First-principles data

Ag2In, (001) surface slab, ~12 Å thick ({0001} of the parent hexagonal lattice), outermost In replaced by Ga by BEEF-vdW → calculated energy band gap 0.00 eV
ordered In0.5Ga0.5S0.5Te0.5 (P-3m1, trigonal), two-dimensional structure, number of layers: 3 by DFT-LDA (remark: doubtful) → WF 5.29 eV
In2SeS (Pmn21), sheet, 3 layers by HSE06+D3 → energy of cleavage 0.20 J/m²
CeOBiS2 (P4/nmm, tetragonal) by optPBE-vdW → D(E) averaged from about 0.2 eV below to about 0.2 eV above EF 2.008 states/eV per atom, spin polarization around the Fermi energy 85.80 %, largest local magnetic moment (spin contribution) 0.680 μ_B
BaMoW2Se3 (P21/m, monoclinic) by DFT (PBEsol) → D(E) averaged from about 0.4 eV below to about 0.4 eV above EF 0.413 states/eV per atom, energy of mixing ΔE_mix (reference states: BaMo3Se3 and BaW3Se3, both in space group P63/m) -1.707 meV atom⁻¹
Cd3HgS2Te2 (P3m1), (11-20) surface, 6.5 Å film by r2SCAN meta-GGA → ionization energy 5.75 eV
PtTe2 (C2/m, monoclinic), two-dimensional structure, number of layers: 3 by DFT-LDA → D(E) averaged from about 0.2 eV below to about 0.2 eV above EF 0.266 states/eV per atom
Hf3Co2Au3 (P-62m, hexagonal), Pt on the Au site (Pt(Au)), 1 of 9 replaced by HSE06 hybrid DFT (remark: doubtful: it includes the strain energy of another functional's geometry) → energy of substitution -1.22 eV
Ta5Pt(100) surface (C2/m, monoclinic), 9.6 Å thick film by DFT (PBEsol) → surface energy γ 3.62 J/m²
Co4Cu, (110) surface slab, thickness ≈ 12 Å, indexed as {210} in the underlying cubic cell, Ru substituted for the outermost Co by DFT (PBEsol) → WF 4.45 eV
Li2ZnGeO4 (Pmn21), neutral Ge-on-Zn antisite, 32-atom cell by HSE06 hybrid DFT → calculated max. energy gap near EF 3.043 eV, calculated E_LUMO − E_HOMO 3.043 eV
Au7Cu2 (P-31m, trigonal), Pd on the Au site (Pd(Au)) (next to 6 Au and 6 Cu), 1 of 21 replaced by HSE06 hybrid DFT (remark: doubtful) → D(E) averaged from about 0.4 eV below to about 0.4 eV above EF 0.192 states/eV per atom
Ta8W (I4/mmm, tetragonal), neutral W-on-Ta antisite (W(Ta)) (14-fold site), 27-atom cell, W-rich growth conditions by DFT (PBEsol) → ΔEf -0.09 eV
VCo (Pm-3m) by r2SCAN meta-GGA → D(E) averaged from about 0.4 eV below to about 0.4 eV above EF 0.677 states/eV per atom, spin polarization around the Fermi energy 71.25 %, largest local magnetic moment (spin contribution) 1.546 μ_B, local orbital moment on the most magnetic species 0.041 μ_B
Ca3In12Sn (P4/mmm, tetragonal) by r2SCAN+SOC → D(E) averaged from about 0.4 eV below to about 0.4 eV above EF 0.456 states/eV per atom
Sc2Ag2Al(110) surface (Cmmm, orthorhombic), 12.6 Å thick film by r2SCAN meta-GGA → WF 3.31 eV
ordered Sn0.125Ge0.25Si0.625 (I-42m, tetragonal) by r2SCAN meta-GGA → hole effective mass mh* harmonically averaged over directions 0.163 mₑ, 50th-percentile optical transition energy 3.863 eV
ZrNbMn4 (F-43m, cubic), neutral Nb vacancy (V(Nb)), relative to the pure elements, supercell of 24 atoms by PET-OMat-S (machine-learned potential) → ΔEf 3.06 eV
Rb2MgClBr3 (Immm, orthorhombic) by HSE12+SOC → calculated energy band gap 5.52 eV
Pt4Ag (I4/m) by HISS+SOC → calculated energy band gap 0.00 eV
SmNbO4 (C2/c), (010) surface, 5.5 Å film by r2SCAN meta-GGA → ionization energy 7.21 eV
Sc3GeS2(001) surface (Immm, orthorhombic), 5.6 Å thick film by r2SCAN+SOC (remark: doubtful: it includes the strain energy of another functional's geometry) → surface energy γ 1.22 J/m²
HfAlC2 (P4/mmm, tetragonal), Zn on the Al site (Zn(Al)), 1 of 8 replaced by r2SCAN meta-GGA → D(E) averaged from about 0.4 eV below to about 0.4 eV above EF 0.499 states/eV per atom
CaZn2Si2 (I4/mmm, tetragonal) by PET-MAD-S 1.6 (machine-learned potential) → volume per atom 17.8 Å^3/atom
Ni3AgSn2Bi (Cm, monoclinic) by PET-OMat-S (machine-learned potential) → B0 95 GPa
Pd4Au5(100) surface (I4/mmm, tetragonal), 12.8 Å thick film by DFT-LDA (remark: doubtful: it includes the strain energy of another functional's geometry) → surface energy γ 2.12 J/m²
MoOCl3 (P21/c, monoclinic), Ta on the Mo site (Ta(Mo)), 1 of 8 replaced by r2SCAN+rVV10 → a 5.665 Å, unit-cell parameter b 13.42 Å, unit-cell parameter c 6.020 Å, average nearest-neighbor distance at the doped site 1.700 Å, change in average atomic volume 0.550 %
Co2PdNi2 (R-3m, rhombohedral) by PET-OMat-S (machine-learned potential) → lowest zone-center optical phonon frequency (negative if imaginary) 71.04 cm-1
AsS (P212121, orthorhombic) by HISS → calculated max. energy gap near EF 2.526 eV, calculated E_LUMO − E_HOMO 2.526 eV; vs experiment: AsS (P21/c): band gap 2.4 eV (single crystal, photoconductivity threshold)
HfNbMn2(110) surface (Fm-3m, cubic), 8.7 Å thick film by PBEsol+DMFT → calculated energy band gap 0.00 eV
SnN2 (Pa-3), neutral H interstitial, 24-atom cell, Sn-rich by rVV10 (remark: doubtful: it includes the strain energy of another functional's geometry) → ΔEf 2.88 eV
SnGe14C (P3m1), neutral C interstitial, 48-atom cell by GFN1-xTB (tight binding) → D(E) averaged from about 0.4 eV below to about 0.4 eV above EF 0.114 states/eV per atom